Computed values

r2SCAN+rVV10 run on Ca-site-substituted CaTiO3 in the perovskite structure (6 Pb per 8 f.u.), disorder represented by one SQS, zero external stress, Pmm2 space group, a ≤ b ≤ c in pseudocubic notation (remark: not checked against measurements; functionals give different forms of the perovskite cell) finished: lattice constant a = 3.833 Å, lattice constant b = 3.833 Å, c-axis lattice constant = 4.266 Å, V/f.u. = 62.68 Å^3, mean angle subtended at a shared anion by adjacent octahedral cations = 161.2 degrees
r2SCAN+rVV10 run on ZB AlN containing 8.33% boron and 8.33% yttrium (cation basis), stress-free, Al40B4Y4N48 SQS supercell, one configuration (remark: not checked against measurements) finished: a = 4.379 Å
LDA run on AlN:Li,Hf (2.08 and 4.17 cat%, respectively), layered hexagonal structure with the layers fixed flat, stress-free, Al45Hf2LiN48 SQS supercell, one configuration (remark: not checked against measurements) finished: a = 3.298 Å, c-axis lattice parameter = 4.134 Å
PBEsol run on Ca5Ti4O13 in the Ruddlesden-Popper structure, stress-free crystal, space group 36 (Cmc21), undistorted RP cell directions, a no longer than b finished: lattice constant a = 3.818 Å, lattice constant b = 3.818 Å, c-axis lattice constant = 34.442 Å, V/f.u. = 251.05 Å^3
r2SCAN+rVV10 run on AlN:Li,V (8.33 and 8.33 cat%, respectively), layered hexagonal structure with the layers fixed flat, stress-free, Al40Li4V4N48 SQS supercell, one configuration (remark: not checked against measurements) finished: a = 3.297 Å, c-axis lattice parameter = 4.164 Å
r²SCAN run on zinc blende GaN with Mg on 8.33% of the cation sites and Ta on 4.17% of the cation sites, stress-free, one quasi-random Ga42Mg4Ta2N48 cell (remark: not checked against measurements) finished: a = 4.532 Å
PBEsol run on Al3Sc in Pm-3m, L12 structure, under a constant hydrostatic tension of 2 GPa finished: lattice constant a = 4.104 Å [expt.: Al3Sc (L12 ordered cubic, Pm-3m) at ambient pressure: a = 4.103 Å (300 K)]
r2SCAN+rVV10 run on polar orthorhombic (Pca21) Hf0.25Zr0.75O2 with Si on 3.12% of the cation sites, stress-free, Zr24Hf7SiO64 SQS supercell, one configuration (remark: not checked against measurements) finished: a = 5.275 Å, b = 5.036 Å, c-axis lattice parameter = 5.061 Å
PBEsol run on periodic anatase TiO2/GeO2 (100) heterostructure, 3 and 1 cation planes in turn, stress-free, space group Pmma, the ideal anatase cell's axes (remark: not checked against measurements) finished: lattice constant a = 3.731 Å, lattice constant b = 3.771 Å, c-axis lattice constant = 9.506 Å, V/f.u. = 33.43 Å^3
r2SCAN+rVV10 run on layered hexagonal (held flat) AlN with Mg on 8.33% of the cation sites and Hf on 8.33% of the cation sites, clamped to the wurtzite phase's (0001) plane at +2% biaxial strain, one quasi-random Al40Mg4Hf4N48 cell (remark: not checked against measurements) finished: a = 3.234 Å, c-axis lattice parameter = 4.369 Å
LDA run on (Be, Sn)-codoped GaN in the rocksalt structure (12.5% and 12.5% of cation sites, respectively), stress-free, Ga36Be6Sn6N48 SQS supercell, one configuration (remark: not checked against measurements) finished: a = 4.245 Å
PBEsol run on layered hexagonal (held flat) AlN with Si on 4.17% of the cation sites and C on 4.17% of the anion sites, stress-free, one quasi-random Al46Si2C2N46 cell (remark: not checked against measurements) finished: a = 3.296 Å, c-axis lattice parameter = 4.162 Å
LDA run on ZrO2 (polar orthorhombic, No. 29) doped with Ge and Ti on 6.25% and 6.25% of the cation sites respectively, stress-free, Zr28Ge2Ti2O64 SQS supercell, one configuration (remark: not checked against measurements; the polar phase is strongly distorted) finished: a = 5.218 Å, b = 4.973 Å, c-axis lattice parameter = 5.007 Å
PBEsol run on ZB AlN containing 12.5% calcium and 12.5% tin (cation basis), stress-free, Al36Ca6Sn6N48 SQS supercell, one configuration (remark: not checked against measurements) finished: a = 4.546 Å
HSE06 run on HfO2 (polar orthorhombic, No. 29) doped with Mg and W on 3.12% and 3.12% of the cation sites respectively, stress-free, Hf30MgWO64 SQS supercell, one configuration (remark: not checked against measurements) finished: a = 5.244 Å, b = 5.026 Å, c-axis lattice parameter = 5.057 Å
r2SCAN+rVV10 run on zinc blende GaN with Mg on 8.33% of the cation sites and Sn on 8.33% of the cation sites, stress-free, one quasi-random Ga40Mg4Sn4N48 cell (remark: not checked against measurements) finished: a = 4.542 Å
r²SCAN run on rocksalt (RS) Al0.67Sc0.33N supercell with substitutional doping of 4.17 Zn per 100 cations and 4.17 O per 100 anions, stress-free, Al30Sc16Zn2N46O2 SQS supercell, one configuration (remark: not checked against measurements) finished: a = 4.230 Å
PBEsol run on GaN:Sr,Hf (4.17 and 4.17 cat%, respectively), layered hexagonal structure with the layers fixed flat, stress-free, Ga44Sr2Hf2N48 SQS supercell, one configuration (remark: not checked against measurements) finished: a = 3.365 Å, c-axis lattice parameter = 4.725 Å
r2SCAN+rVV10 run on B3-type ZnO with Ca at 16.7% cation-site occupancy, stress-free, Zn40Ca8O48 SQS supercell, one configuration (remark: not checked against measurements) finished: a = 4.634 Å
LDA run on (Ca, Sn)-codoped AlN in the rocksalt structure (25% and 25% of cation sites, respectively), stress-free, Al24Ca12Sn12N48 SQS supercell, one configuration (remark: not checked against measurements) finished: a = 4.396 Å
r²SCAN run on ZB ZnO containing 8.33% sodium and 8.33% aluminum (cation basis), stress-free, Zn40Na4Al4O48 SQS supercell, one configuration (remark: not checked against measurements) finished: a = 4.562 Å
r2SCAN+rVV10 run on perovskite-type CaTiO3 co-doped on the Ti sublattice with 1 Zn and 2 Ta per 8 formula units, lowest-energy config. found, stress = 0, SG P1, pseudocubic a ≤ b ≤ c (remark: not checked against measurements) finished: lattice constant a = 3.833 Å, lattice constant b = 3.847 Å, c-axis lattice constant = 3.859 Å, V/f.u. = 56.89 Å^3, mean angle subtended at a shared anion by adjacent octahedral cations = 152.1 degrees, largest deviation of α, β or γ from 90° = 1.4 degrees
r2SCAN+rVV10 run on perovskite BaZrO3 with 2 substitutional La_Ba and 1 V_Ba in 8 formula units, lowest in energy of the configurations tested, no applied stress, space group Pm, referred to pseudocubic axes a ≤ b ≤ c (remark: not checked against measurements) finished: lattice constant a = 4.147 Å, lattice constant b = 4.147 Å, c-axis lattice constant = 4.159 Å, V/f.u. = 71.52 Å^3, mean angle subtended at a shared anion by adjacent octahedral cations = 164.2 degrees, largest deviation of α, β or γ from 90° = 0.1 degrees
LDA run on layered hexagonal (held flat) Zn0.67Mg0.33O with Ge on 4.17% of the cation sites and compensating vacancies on 4.17% of the cation sites, stress-free, one quasi-random Zn28Mg16Ge2O48 cell (remark: not checked against measurements) finished: a = 3.403 Å, c-axis lattice parameter = 4.281 Å